Simulation summary

With DFT (LDA), we obtain for LaTi3 (space group Cmmm, no. 65) a density of states within about 0.2 eV of the Fermi energy of 1.391 states/eV per atom.
Calculations on ordered Mg0.5Zn0.5O (space group P4/mmm, no. 123) (at 10 GPa) with DD-r²SCANH yield a calculated energy gap of 4.93 eV. Measurements on Mg0.5Zn0.5O (alloy, P63mc) find a band gap of 4.5 eV (film).